First-principles data

Formula & Symmetry & Theory & Remark & Energy of formation [eV/atom] & expt. \\
\hline
α-quartz GeO$_2$ & - & GGA-PBE & - & -1.60 & formation enthalpy -550 kJ/mol (298 K, thermochemical tables) \\
AlGa$_2$ScO$_6$ & R3, No. 146 & SevenNet-l3i5+D3(BJ) (machine-learned potential) & - & -2.60 & - \\
ordered CdSe$_{0.2}$Te$_{0.8}$ & I4/mmm, No. 139 & GGA-PBEsol & - & -0.29 & - \\
ordered AlAs$_{0.5}$Sb$_{0.5}$ & Cm, No. 8 & PET-OMat-S (machine-learned potential) & - & 0.01 & - \\
BaPd2PAs & P4mm & GGA-PBE & - & -0.78 & - \\
MoTiSe$_4$ & P2/m, No. 10 & GGA-PBE & doubtful: it includes the strain energy of another functional's geometry & -0.76 & - \\
HfGeO$_4$ & P2/c, No. 13 & GGA-PBE & - & -2.49 & - \\
GaTaS2Se2 & P2/m & GGA-PBEsol & doubtful: it includes the strain energy of another functional's geometry & -0.68 & - \\
ordered Ga$_{0.5}$In$_{0.5}$P$_{0.25}$Sb$_{0.75}$ & R3m, No. 160 & MACE-MPA-0 (machine-learned potential) & - & -0.10 & - \\
Na6CSe & R-3m & AM05 & - & 0.19 & - \\
Ti$_7$MoN$_8$ & P2/m, No. 10 & LAK & doubtful: it includes the strain energy of another functional's geometry & -1.62 & - \\
Nb$_4$V$_2$C$_3$ & P-3m1, No. 164 & PET-OMat-S (machine-learned potential) & - & -0.46 & - \\
Al$_2$PdLi & Fm-3m, No. 225 & optB88-vdW & doubtful: it includes the strain energy of another functional's geometry & -0.60 & - \\
Ga$_2$AuCuSe$_4$ & I-4, No. 82 & SevenNet-l3i5 (machine-learned potential) & - & -0.39 & - \\
Ru2CoPtSi8 & R3m & MACE-MPA-0 (machine-learned potential) & doubtful: it relaxed to a cell whose proportions differ from the given one's by over 8% & -0.37 & - \\
InGaAl2Se6 & Pm & MACE-MPA-0 (machine-learned potential) & - & -0.68 & - \\